Task: estimate the HSE06 result for ZnInAsSe (R3m).
Answer: calculated minimum vertical gap between the valence and conduction bands 0.98 eV and calculated band gap including spin-orbit coupling 0.85 eV

Task: estimate the HSE06 result for Ti(NO3)4 (titanium nitrate) (P21/c, #14).
Answer: calculated minimum vertical gap between the valence and conduction bands 4.72 eV

Task: estimate the HSE06 result for Al2GeO5 (Pnnm).
Answer: calculated minimum vertical gap between the valence and conduction bands 5.70 eV and calculated band gap including spin-orbit coupling 5.70 eV

Task: estimate the r2SCAN+U+rVV10 result for ilmenite-type manganese metastannate.
Answer: calculated minimum vertical gap between the valence and conduction bands 1.56 eV

Q: What does HSE06 give for KSrVO4 (potassium strontium orthovanadate) (P212121, #19)?
A: The calculated minimum vertical gap between the valence and conduction bands is 5.51 eV.

Task: estimate the HSE06 result for diaspore (AlO(OH)) (Pnma).
Answer: calculated minimum vertical gap between the valence and conduction bands 7.74 eV

In the lab, CaGa2S4 (orthorhombic, Fddd) shows a band gap of 4.2 eV.
Task: estimate the HSE06 result for CaGa2S4 (calcium gallium sulfide) (Cccm, #66).
Answer: calculated minimum vertical gap between the valence and conduction bands 3.92 eV and calculated band gap including spin-orbit coupling 3.78 eV

Q: What does HSE06 give for C6H10O2N2·H2O (P-1, #2)?
A: The calculated minimum vertical gap between the valence and conduction bands is 6.19 eV.

Task: estimate the HSE06 result for Ag2ZrBr6 (R-3).
Answer: calculated minimum vertical gap between the valence and conduction bands 3.03 eV

Q: What does HSE06 give for Hg4SeS3 (C2, #5)?
A: The calculated minimum vertical gap between the valence and conduction bands is 2.34 eV and the calculated band gap including spin-orbit coupling is 2.31 eV.

Experiment gives Tl2Cu2SnS4 (Ibam) a band gap of 1.4 eV (powder).
Task: estimate the HSE06 result for the thallium copper tin sulfide Tl2Cu2SnS4 (Ibam, #72).
Answer: calculated minimum vertical gap between the valence and conduction bands 1.55 eV and calculated band gap including spin-orbit coupling 0.90 eV

As measured, GeSe2 (P21/c) has a band gap of 2.5 eV (crystalline).
Task: estimate the HSE06 result for beta-germanium(IV) selenide (P21/c, #14).
Answer: calculated minimum vertical gap between the valence and conduction bands 2.44 eV

Q: What does HSE06 give for the bismuth indium oxide BiInO4 (P2/c, #13)?
A: The calculated minimum vertical gap between the valence and conduction bands is 1.10 eV and the calculated band gap including spin-orbit coupling is 1.14 eV.

Task: estimate the HSE06 result for Sr2LaTa3O11 (Immm).
Answer: calculated minimum vertical gap between the valence and conduction bands 4.72 eV, D_calc 7.04 g/cc and energy above the convex hull of competing phases 19 meV atom⁻¹

Task: estimate the HSE06 result for the magnesium molybdenum oxide Mg4Mo2O9 (P-3c1, #165) (NSP calculation).
Answer: calculated minimum vertical gap between the valence and conduction bands 1.52 eV and D_calc 4.61 g/cc

In the lab, Y2Mo4O15 (P21/c) shows an optical gap of 3.5 eV (roughly, from a Tauc plot for an indirect gap, at an unstated temperature, by diffuse reflectance, on a powder).
Q: What does HSE06 give for the yttrium molybdenum oxide Y2Mo4O15 (P21/c, #14)?
A: The calculated minimum vertical gap between the valence and conduction bands is 4.86 eV and the calculated band gap including spin-orbit coupling is 4.80 eV.

Task: estimate the HSE06 result for AlAg2BSe4 (I-4, #82).
Answer: calculated minimum vertical gap between the valence and conduction bands 2.45 eV and calculated band gap including spin-orbit coupling 2.41 eV

Task: estimate the HSE06 result for yavapaiite-type BaGeP2O8 (C2/m, #12).
Answer: calculated minimum vertical gap between the valence and conduction bands 6.75 eV

Q: What does r2SCAN+U give for CoTe2O5 (Pnma, #62)?
A: The calculated minimum vertical gap between the valence and conduction bands is 2.99 eV.

Task: estimate the HSE06 result for the rubidium barium antimonide RbBa2Sb5 (Cmc21, #36).
Answer: calculated minimum vertical gap between the valence and conduction bands 0.98 eV and calculated band gap including spin-orbit coupling 0.62 eV

When BaIn2Se4 (Fddd) is measured, the band gap is 2.62 eV (single crystal, 11 K, optical energy gap).
Q: What does HSE06 give for the barium indium selenide BaIn2Se4 (Fddd, #70)?
A: The calculated minimum vertical gap between the valence and conduction bands is 2.69 eV, the calculated band gap including spin-orbit coupling is 2.55 eV, the D_calc is 5.04 g/cc and the energy above the convex hull of competing phases is -48 meV atom⁻¹.

As measured, LiGaSe2 (I-42d) has a band gap of 3.3 eV (powder, diffuse reflectance).
Q: What does r2SCAN+rVV10 give for LiGaSe2 (lithium selenogallate) (I-42d, #122)?
A: The calculated minimum vertical gap between the valence and conduction bands is 2.72 eV.

Experimentally, CaSnO3 (Pnma) has a band gap of 4.4 eV (powder, diffuse reflectance).
Task: estimate the HSE06 result for CaSnO3 (Cmcm).
Answer: calculated minimum vertical gap between the valence and conduction bands 4.32 eV and calculated band gap including spin-orbit coupling 4.32 eV

Task: estimate the HSE06 result for Pb4TeBr6 (Cm).
Answer: calculated minimum vertical gap between the valence and conduction bands 2.38 eV

Task: estimate the HSE06 result for triclinic nickel(II) metavanadate.
Answer: calculated minimum vertical gap between the valence and conduction bands 3.60 eV, D_calc 4.32 g/cc and energy above the convex hull of competing phases 33 meV atom⁻¹

Task: estimate the HSE06 result for the bismuth tin selenide Bi2Sn2Se5 (P-3m1, #164).
Answer: calculated minimum vertical gap between the valence and conduction bands 0.41 eV

Task: estimate the HSE06 result for RhSn6Ir3S6 (R-3).
Answer: calculated minimum vertical gap between the valence and conduction bands 1.12 eV and calculated band gap including spin-orbit coupling 1.15 eV

Task: estimate the HSE06 result for the indium aluminum nitride InAl2N3 (Cmc21, #36).
Answer: calculated minimum vertical gap between the valence and conduction bands 3.51 eV and calculated band gap including spin-orbit coupling 3.50 eV

Q: What does HSE06+D3 give for the mercury zinc sulfide HgZnS2 (R3m, #160)?
A: The calculated minimum vertical gap between the valence and conduction bands is 1.49 eV, the D_calc is 6.25 g/cc and the energy above the convex hull of competing phases is 36 meV atom⁻¹.

Task: estimate the HSE06 result for InZn2PN4 (Pc, #7).
Answer: calculated minimum vertical gap between the valence and conduction bands 3.07 eV and calculated band gap including spin-orbit coupling 2.98 eV

Q: What does r2SCANh give for Ga2Ag2TeS3 (C2, #5)?
A: The calculated minimum vertical gap between the valence and conduction bands is 1.97 eV, the calculated band gap including spin-orbit coupling is 1.94 eV, the D_calc is 5.11 g/cc and the energy above the convex hull of competing phases is 26 meV atom⁻¹.

Q: What does r2SCAN+U give for the praseodymium manganese oxide PrMn2O5 (Pbam, #55) (remark: 4f levels left out)?
A: The calculated minimum vertical gap between the valence and conduction bands is 1.87 eV.